Computed values

We ran revPBE on the Rh-Ga compound RhGa3 (space group P42/mnm) and found that its formation energy is -0.42 eV per atom. As measured, RhGa3 (P42/mnm) has a formation enthalpy of -179.6 kJ/mol (powder, high-temperature direct synthesis calorimetry).
We ran MS2 on C14 zirconium dialuminide and found that its formation energy is -0.57 eV per atom. When it is measured, the formation enthalpy is -169 kJ/mol (give or take 0.023, at 298 K, by solution calorimetry).